Simulation summary

AlMn₄Cu₇YbGe₃Se₁₆ (P1) / HSE (remark: the magnetic order is undecided) / maximum magnetic moment on an individual atom 4.42 μ_B / magnetization 0.00 T / energy change from FM to the most stable non-FM ordering -4 meV per magnetic atom
NiCaSi₂ (100) (Cmcm), spin-paired calculation / r²SCAN / work function Φ 3.62 eV
W3PtC2 (P-6m2) / r²SCAN / D_calc 17.57 g/cm³ / cohesive energy per atom 7.61 eV atom⁻¹ / N(E_F) 0.271 per eV per atom
Zn₁₇Rb₁₂GeS₂₄ (C2), substitutional lithium on the zinc site / r2SCAN, against HSE06's band edges / acceptor ionization energy 1.30 eV / deepest defect level measured from the nearest band edge 1.30 eV
MgAuGa (F-43m) / r²SCAN / D_calc 8.13 g/cm³ / cohesive energy per atom 3.08 eV atom⁻¹ / N(E_F) 0.373 per eV per atom
Al₁₃Cu₂Ni₁₂Ge₂ (0001) (P3̄m1), slab: large / r²SCAN / r²SCAN adsorption energy of O 1.06 eV / r2SCAN E_ad(OH) 0.52 eV / r2SCAN adsorption energy of O relative to that of OH 0.54 eV
Zr₂Sc₂GeSi₂Se (Cmcm) / r²SCAN / B_0 111 GPa
Na₃LuY₂P₆S₁₈ (P2₁) / DD-r2SCANH with spin-orbit coupling / theoretical band gap 3.94 eV
Cu₂NdLaO₂Se₂ (Pmma) / HSE (remark: 4f moments left out) / magnetization M 0.00 μB/atom
Bi₃Cu₄Ni₄Sb (Fm3̄m) / r²SCAN / magnetization M 0.00 μB/atom
MoO₃ (P2₁) / HSE / theoretical E_g (direct) 3.29 eV [observed: MoO3 (orthorhombic alpha-MoO3, Pnma): smallest direct gap = 3.2 eV (nanostructure, diffuse reflectance spectroscopy)]
Cu₂LiPS₄ (Pmn2₁) / r²SCAN / elastic shear modulus 15 GPa / Young's modulus 37 GPa